We ran r2SCAN on ZnSiN₂ (R-3m, #166) and found that its energy of formation is -0.48 eV per atom.
We ran r2SCAN+rVV10 on Rh₂RuTe₆ (P-31m, #162) and found that its net moment is 0.00 μB per atom.
When Ca(BrO₃)₂ (Fdd2, #43) is calculated with HSE06, the calculated band gap is 5.96 eV.
We ran r2SCAN on L21 Co₂HfSi and found that its volume is 13.0 Å³ per atom.
We ran r2SCAN on LiCaGe₃ (P-3m1, #164) and found that its density is 4.14 g/cm³, its energy above competing phases is 39 meV/atom, its cohesive energy is 3.48 eV/atom and its states at Fermi level is 0.10 per eV per atom.
As measured, TeO2 (P41212) has a volume of 14.70 Å³/atom (diffraction). When TeO₂ (P-42₁m, #113) is calculated with r2SCAN+D4, the volume is 17.1 Å³ per atom.
We ran LDA on Mn₂AlGe (I4/mmm, #139) and found that its magnetisation with spins free to turn is 0.00 T and its lead of the lowest order, collinear or not, over parallel spins is 46 meV per magnetic atom.
We ran r2SCAN+rVV10 on SiAs2Se7 (P21/c) and found that its energy of formation is -0.20 eV per atom.
We ran r2SCAN on the (111) face of SrCO₃ (C2/c, #15) and found that its surface energy is 0.07 J/m².
We ran r2SCAN+U+rVV10 on Cs₂FeAuCl₆ (I4/mmm, #139) and found that its volume is 27.1 Å³ per atom.
When Na₄WSe₄S (P2₁/c, #14) is calculated with PET-MAD, harmonic, on a structure that the potential relaxed and DFT didn't, the lowest optical phonon at Γ (negative if imaginary) by a learned potential is 13 cm⁻¹, the highest phonon at Γ without the LO shift by a learned potential is 468 cm⁻¹, the lowest phonon among the waves that double the cell (negative if imaginary) by a learned potential is 9 cm⁻¹, the most imaginary phonon (negative, or 0 if there is none) by a learned potential is 0 cm⁻¹, the top of the phonon spectrum by a learned potential is 478 cm⁻¹ and the mean phonon frequency by a learned potential is 139 cm⁻¹.
When Ti₂RhCu₂Ge₂Si₂ (P4/nmm, #129) (spin-paired calculation) is calculated with r2SCAN, the volume is 14.7 Å³ per atom.
When Se₂S (C2, #5) is calculated with r2SCAN+rVV10, the energy of formation is 0.04 eV per atom.
When Mo₂Fe₃Si (P4₃32, #212) is calculated with r2SCAN, the density is 8.40 g/cm³, the energy above competing phases is 30 meV/atom, the cohesive energy is 5.16 eV/atom and the states at Fermi level is 0.42 per eV per atom.
When MgIn₂GeN₄ (I-42m, #121) is calculated with r2SCAN, the energy of formation is -0.38 eV per atom.
We ran r2SCAN on Sc₂Cr₃S₁₂ (C2/m, #12) and found that its net moment is 0.00 μB per atom.